First-principles data

DFT-LDA gives AgInSn [R3m, no. 160] (remark: doubtful: it includes the strain energy of another functional's geometry) a formation energy of 0.10 eV/atom.
r2SCAN+D3(BJ) predicts that C<sub>4</sub>F<sub>6</sub> [R-3m, no. 166] (P = 4.5 GPa) (remark: doubtful) has a mean electron effective mass of 3.42 m_e.
r2SCAN+rVV10 gives C4H20B4Cl2N2O6 [P-1] (at 2 GPa) a volume of 8.1 Å³/atom.
r²SCAN predicts that Cu<sub>3</sub>P [Pm-3m, no. 221] has a volume of 20.4 Å³/atom. In the lab, Cu3P (P63cm) shows a volume of 12.48 Å³/atom (diffraction).